Simulation summary

GGA-PBE predicts that orthorhombic Au2S3Sn (space group Imm2, no. 44) (on the lattice of Au2SnSe3) (remark: doubtful: the cells may differ in a second way, such as a distortion that only some of them made, so their differences needn't come from the stated change) has a density of states within about 0.2 eV of the Fermi level of 0.258 states/eV per atom. GGA-PBE predicts that tetragonal CuNiRh (space group I4mm, no. 107) (+2% biaxial strain in the (001) plane) has a net moment of 0.5 μB per atom. GGA-PBEsol predicts that a sheet of NbSe2 (-1.2% biaxial strain in its plane) has a density of states within about 0.2 eV of the Fermi level of 0.863 states/eV per atom, an energy relative to the unstrained cell of 4.383 meV/atom and a mean in-plane stress, positive in tension of -1.567 N/m. RPBE gives rhombohedral Au2InPbSn2 (space group R3m, no. 160) a density of states within about 0.2 eV of the Fermi level of 0.356 states/eV per atom. GGA-PBEsol predicts that tetragonal Hf2N5Ti3 (space group I4/mmm, no. 139) (+2.25% uniaxial strain along [100], other dimensions held) has a density of states within about 0.2 eV of the Fermi level of 0.382 states/eV per atom, an energy relative to the unstrained cell of 8.041 meV/atom and a uniaxial stress, positive in tension of 11.15 GPa. GGA-PBEsol gives cubic ruthenium nitride (space group F-43m, no. 216) a volume of 11 Å³ per atom. GW (G0W0@PBE) gives InAl3As4 (space group P-4m2) a calculated smallest direct gap of 1.758 eV. Experimentally, MgTiO3 (R-3) has a volume of 10.25 Å³/atom (diffraction). rigid-ion Morse (force field) predicts that orthorhombic perovskite magnesium titanate has a volume of 10 Å³ per atom. GGA-PBE gives LiInTe2 (space group R3m) a lowest optical phonon at the zone centre (negative if imaginary) of 31.61 cm⁻¹. In experiments on unstrained Bi2CaMg2 (P-3m1), the volume is 29.76 Å³/atom (diffraction). DFT-LDA gives trigonal Bi2CaMg2 (space group P-3m1, no. 164) (-1.5% uniaxial strain along [0001]) a volume of 28 Å³ per atom. PBE+D3(BJ) predicts that rhombohedral SSeTi (space group R3m, no. 160) has a density of 4.524 g/cm³, a mean distance to the nearest neighbour of 2.466 Å, a lattice constant a of 3.375 Å, a lattice constant c of 17.74 Å and a mean distance from the Ti site to its 6 nearest neighbours of 2.495 Å. PET-MAD-S 1.6 (machine-learned potential) gives hexagonal Br2KPSn (space group P-6m2, no. 187) an elastic constant C44 of 14.10 GPa, a Poisson's ratio (Hill average) of 0.290, a longitudinal speed of sound in a polycrystal of 3.603 km/s, a transverse speed of sound in a polycrystal of 1.959 km/s and an elastic Debye temperature of 205.5 K. AM05 gives orthorhombic N3NbTi2 (space group Immm, no. 71) an energy of formation of -1.8 eV per atom. GGA-PBE predicts that L12 Pd3Sn has a shear modulus (Hill average) of 56.92 GPa, a Young's modulus (Hill average) of 151.6 GPa, an elastic constant C11 of 207.2 GPa, an elastic constant C12 of 121.5 GPa, an elastic constant C44 of 68.83 GPa and a Poisson's ratio (Hill average) of 0.332. HSEsol gives a 2D sheet of Ge2SSe an electron affinity of 3.1 eV. PBE+D3(BJ) gives In4TeSe2S (space group P3m1) a lattice constant a of 4.072 Å, a lattice constant c of 16.64 Å, a density of 5.398 g/cm³, a mean distance to the nearest neighbour of 2.680 Å, a shortest distance from S to its first shell of neighbours of 2.587 Å and a longest distance from S to its first shell of neighbours of 2.587 Å. DFT-LDA predicts that GaAl2SbAs2 (space group I-4m2) has an energy of formation of -0.3 eV per atom. Experimentally, AgP2 (P21/c) has a formation enthalpy of -11 kcal/mol (298 K). PET-OMAD-S (machine-learned potential) predicts that monoclinic silver diphosphide (space group P2_1/c, no. 14) has an energy of formation of 0.0 eV per atom. r²SCAN gives rhombohedral AsO3Tl3 (space group R3m, no. 160) an energy of formation of -1.0 eV per atom. PET-MAD-S 1.6 (machine-learned potential) gives cubic BiInIr (space group F-43m, no. 216) a volume of 23 Å³ per atom. GGA-PBE predicts that D022-Ga3Ti (-3% uniaxial strain along [110]) has a density of states within about 0.2 eV of the Fermi level of 0.343 states/eV per atom, a mean Fermi velocity of 5.809 10⁵ m/s, an energy relative to the unstrained cell of 12.13 meV/atom and a uniaxial stress, positive in tension of -8.147 GPa. r²SCAN gives monoclinic In3Ni3Sn2 (space group Pm, no. 6) a volume of 19 Å³ per atom. PBE+D3(BJ) gives rhombohedral AsAuBiBr (space group R3m, no. 160) a density of 7.571 g/cm³, a mean distance to the nearest neighbour of 2.574 Å, a lattice constant a of 4.009 Å, a lattice constant c of 26.51 Å and a mean distance from the Bi site to its 3 nearest neighbours of 2.771 Å. WC gives monoclinic AlAs3In2 (space group Pm, no. 6) (remark: doubtful: it includes the strain energy of another functional's geometry) an energy of formation of -0.3 eV per atom. optB88-vdW gives Ru2PtNi (space group P2/m) a density of states within about 0.2 eV of the Fermi level of 1.557 states/eV per atom and a mean Fermi velocity of 3.019 10⁵ m/s. HSE06@PBE gives a sheet of GaS a calculated band gap of 3.3 eV. MACE-MPA-0 (machine-learned potential) gives MgGeNP (space group P3m1) an elastic constant C44 of 30.12 GPa, a Poisson's ratio (Hill average) of 0.316, a longitudinal speed of sound in a polycrystal of 6.702 km/s, a transverse speed of sound in a polycrystal of 3.476 km/s and an elastic Debye temperature of 452.7 K. PW91 gives trigonal CHfNNb (space group P3m1, no. 156) a density of states within about 0.2 eV of the Fermi level of 0.172 states/eV per atom and a mean Fermi velocity of 4.663 10⁵ m/s. PET-MAD-S 1.6 (machine-learned potential) predicts that tetragonal FGe2PZr2 (space group P4mm, no. 99) has an energy of formation of -1.3 eV per atom. HSE06@PBE predicts that orthorhombic lanthanum tantalate (space group Cmc2_1, no. 36) has a calculated smallest direct gap of 5.284 eV. PET-OMat-S (machine-learned potential) gives orthorhombic CSnTeZn (space group I2_12_12_1, no. 24) (+1% biaxial strain in the (001) plane) an energy relative to the unstrained cell of 1.623 meV/atom and a mean in-plane stress, positive in tension of 1.152 GPa. GW (G0W0@PBEsol) predicts that rhombohedral MoSTe (space group R3m, no. 160) has a calculated band gap of 0.6 eV.